First-principles data

Calculations on BiLi4O12TaV2 in R3 with DFT (PBEsol) yield a unit cell dimension a of 5.085 angstrom, a lattice parameter c of 27.13 angstrom, a density of 5.835 g/cm3, a mean distance to the closest neighbouring atom of 1.867 angstrom, a shortest Ta nearest-neighbour distance of 1.873 angstrom and a distance from Ta to its farthest first-shell neighbor of 1.873 angstrom.
With rev-vdW-DF2, we obtain for Ge3O8Pb3Zn2 in P4mm a volume of 17 A^3/atom.
Calculations on BIn3N4 in Cmc2_1 with DFT (PBE) yield a density of 6.717 g/cm3, a mean distance to the closest neighbouring atom of 1.867 angstrom, a unit cell dimension a of 6.772 angstrom, a unit cell dimension b of 11.61 angstrom, a lattice parameter c of 5.171 angstrom and a ⟨d⟩ from the In site to its 4 NNs of 2.184 angstrom.
In experiments on As (Cmce), the volume is 22.13 Å³/atom (diffraction). Calculations on black As with PBE+D3(BJ) yield a volume of 22 A^3/atom.
Calculations on CoGeNiSi in P2_1 (uniaxially strained by +3% along [010]) with DFT (PBE) yield a density of states N(E) averaged over approximately E_F ± 0.2 eV of 0.469 states/eV per atom.
Calculations on ordered SnS0.75Se1.25 in Cm with PBE+D3(BJ) yield a shortest Sn nearest-neighbour distance of 2.593 angstrom and a distance from Sn to its farthest first-shell neighbor of 2.724 angstrom.
Calculations on GeS2Se8Sn4 in P3m1 with rev-vdW-DF2 yield a ΔH_f of -0.3 eV/atom.
With DFT (PBE), we obtain for YScInN3 in P3m1 a lowest zone-center optical phonon frequency (negative if imaginary) of 99.04 1/cm, a one-third of the trace of the high-frequency dielectric tensor of 9.354, a zero-frequency electronic refractive index (directional average) of 3.058 and a signed birefringence (n_ε − n_ω) of -0.058.